DFT results

When Si (Fd-3m) is measured, the bulk modulus is 99 GPa (diamond). According to vdW-DF-cx, diamond cubic Si in Fd-3m has a bulk elastic modulus of 92 GPa.

As measured, CeB6 (Pm-3m) has a bulk modulus of 182 GPa (simple cubic hexaboride, 300 K, Brillouin scattering). At the optB88-vdW level, CeB6 in Pm-3m shows a bulk elastic modulus of 169 GPa.

As measured, NiO (Fm-3m) has a bulk modulus of 195 GPa (bunsenite, adiabatic, compression data refitted with Birch-Murnaghan equation). At the RPBE level, bunsenite (NiO) shows a bulk elastic modulus of 173 GPa.

Experimentally, ZnWO4 (P2/c) has a bulk modulus of 145 GPa (wolframite). According to vdW-DF2, ZnWO4 in P2/c has a bulk elastic modulus of 122 GPa.

Experiment gives NaClO3 (P213) a bulk modulus of 24.6 GPa (isothermal). According to RPA, cubic NaClO3 (geometry optimized with r2SCAN) (remark: on PBEsol's orbitals, and not r²SCAN's) has a bulk elastic modulus of 32 GPa.

In experiments on KNbO3 (Amm2), the bulk modulus is 142 GPa (high-pressure X-ray diffraction). At the optB86b-vdW level, KNbO3 in Pm-3m shows a bulk elastic modulus of 185 GPa.

Measurements on ZrW2O8 (P213) find a bulk modulus of 104.3 GPa (0 K, resonant ultrasound). At the RPBE level, cubic ZrW2O8 in P213 shows a bulk elastic modulus of 75 GPa.

When TiB2 (P6/mmm) is measured, the bulk modulus is 260 GPa (powder, high-pressure X-ray diffraction). At the PET-MAD, Reuss's bound at 300 K, on a structure that the potential relaxed and DFT didn't level, AlB2-type TiB2 shows a bulk elastic modulus of 185 GPa.